DFT results

crystal	symmetry	case	functional	remark	result	expt.
ZrNbN2	P-6	-	optB86b-vdW	-	volume 12.3 Å³ per atom	-
frohbergite (FeTe2)	-	under an applied pressure of 3 GPa	GGA-PBEsol	without LO-TO splitting	top optical phonon 290 cm⁻¹	-
AlCd2NO2	Cmc21, No. 36	-	r²SCAN	-	volume 13.8 Å³ per atom	-
Ti4NbC4	I4/m	-	MACE-MPA-0 (machine-learned potential)	without LO-TO splitting	top optical phonon 661 cm⁻¹	-
AlAu2Mg	P63/mmc, No. 194	-	GGA-PBEsol	-	bulk modulus 113 GPa	-
Ge5C	I-4m2	-	GFN1-xTB (tight binding)	-	density of states within about 0.2 eV of the Fermi level 0.059 states/eV per atom	-
NiAs-type CoSb	P63/mmc	-	GGA-PBEsol	-	volume 16.2 Å³ per atom	volume 16.79 Å³/atom (diffraction)
NiAs-type AlP	-	-	TPSS	-	density of states within about 0.2 eV of the Fermi level 0.131 states/eV per atom	-
Ge2Si3Sn	I-4m2, No. 119	under uniaxial strain of -2.4% in the [001] direction	GGA-PBEsol	without LO-TO splitting	top optical phonon 452 cm⁻¹	-
Ca2LaNbO6	R3, No. 146	+2% isotropic strain within the (0001) plane	GGA-PBEsol	-	energy relative to the unstrained cell 8.461 meV/atom; mean in-plane stress, positive in tension 4.730 GPa	-
BaCu2HfS4	I222, No. 23	under uniaxial strain of +2.4% in the [100] direction	DD-RSH-CAM	-	computed band gap 2.97 eV	-
BaSrMgB2O6	Cm	-	HSE06	-	computed smallest direct gap 6.361 eV	-